First-principles data

Q: What does hybrid DFT (HSE06) give for Lu2Te3 [No. 70]?
A: The calculated band gap is 1.10 eV.

Q: What does hybrid DFT (HSE06) give for Ti2AlO [No. 194]?
A: The calculated band gap is 0.00 eV.

Q: What does DFT (r2SCAN) give for Sc4Mg3Cu [Im-3m]?
A: The calculated band gap is 0.00 eV.

Task: estimate the r²SCAN+rVV10 result for RbCOF3 [No. 14].
Answer: calculated band gap 7.25 eV

Task: estimate the r²SCANh result for Hg4BeSe5 [No. 82].
Answer: calculated band gap 0.60 eV

Q: What does r²SCAN+rVV10 give for HfBeTl [Cmcm]?
A: The calculated band gap is 0.00 eV.

Q: What does DFT (r2SCAN) give for delta′-LiAl3 [No. 221]?
A: The calculated band gap is 0.00 eV.

Q: What does DD-r²SCANH with spin-orbit coupling give for ZnGe3Nb2O9 [No. 8]?
A: The calculated band gap is 3.35 eV.

Task: estimate the hybrid DFT (HSE06) result for ordered CuBSe0.5S1.5 [No. 5].
Answer: calculated band gap 2.57 eV

Q: What does hybrid DFT (HSE06) give for Ruddlesden-Popper Ba2SnO4 [I4/mmm]?
A: The calculated band gap is 4.45 eV.

Task: estimate the hybrid DFT (HSE06) result for C4H10N2S [P21/c].
Answer: calculated band gap 4.57 eV

Q: What does DFT (r2SCAN) give for Cs2K4Zn2O5 [P42/mnm]?
A: The calculated band gap is 2.14 eV.

Q: What does hybrid DFT (HSE06) give for PtSiSb [No. 61]?
A: The calculated band gap is 0.39 eV.

Q: What does hybrid DFT (HSE06) give for Sb4As2Se3 [C2/m]?
A: The calculated band gap is 0.07 eV.

Task: estimate the hybrid DFT (HSE06) result for BaDy2Te4 [No. 62] (remark: 4f levels left out).
Answer: calculated band gap 1.41 eV

Q: What does DFT (r2SCAN) give for LaAgCdP2 [No. 156]?
A: The calculated band gap is 0.97 eV.

Task: estimate the hybrid DFT (HSE06) result for CaSnTe2 [No. 166].
Answer: calculated band gap 1.54 eV

Q: What does DFT (r2SCAN) give for CaIr2GaGe [No. 107]?
A: The calculated band gap is 0.00 eV.

Task: estimate the DFT (r2SCAN) result for L10 NiCu.
Answer: calculated band gap 0.00 eV

Q: What does hybrid DFT (HSE06) give for KGdZnTe3 [Cmcm]?
A: The calculated band gap is 2.15 eV.

Q: What does GW (G0W0@r²SCAN) give for Sr3Ga2N4 [No. 15] (start: r²SCAN)?
A: The calculated band gap is 2.99 eV.

Task: estimate the hybrid DFT (HSE06) result for luzonite Cu3AsS4.
Answer: calculated band gap 0.72 eV
Experimentally, it has a band gap of 1.2 eV.

Q: What does hybrid DFT (HSE06) give for Sr24FeIr7O48 [No. 2]?
A: The calculated band gap is 0.28 eV.

Q: What does hybrid DFT (HSE06) give for CdHfO3 [No. 148]?
A: The calculated band gap is 4.59 eV.

Q: What does hybrid DFT (HSE06) give for Bi2Sn2S5 [P-3m1]?
A: The calculated band gap is 0.73 eV.

Task: estimate the hybrid DFT (HSE06) result for TlTaO3 [No. 12].
Answer: calculated band gap 3.79 eV

Task: estimate the hybrid DFT (HSE06) result for Sc3IrO7 [No. 6].
Answer: calculated band gap 1.80 eV

Q: What does hybrid DFT (HSE06) give for SrBi2Nb2O9 [No. 36]?
A: The calculated band gap is 3.77 eV.
When SrBi2Nb2O9 (Cmc21) is measured, the band gap is 3.43 eV (powder, UV-visible absorption edge).

Task: estimate the hybrid DFT (HSE06) result for NaDyW2O8 [No. 82] (remark: 4f levels left out).
Answer: calculated band gap 5.40 eV

Task: estimate the DFT (r2SCAN) result for Cu2CdO3 [No. 59].
Answer: calculated band gap 1.18 eV

Task: estimate the DFT (r2SCAN) result for LiZnN [F-43m].
Answer: calculated band gap 1.04 eV
When LiZnN (F-43m) is measured, the band gap is 1.91 eV (at an unstated temperature).

Q: What does hybrid DFT (HSE06) give for Tl7AgS8O24F8 [No. 8]?
A: The calculated band gap is 5.99 eV.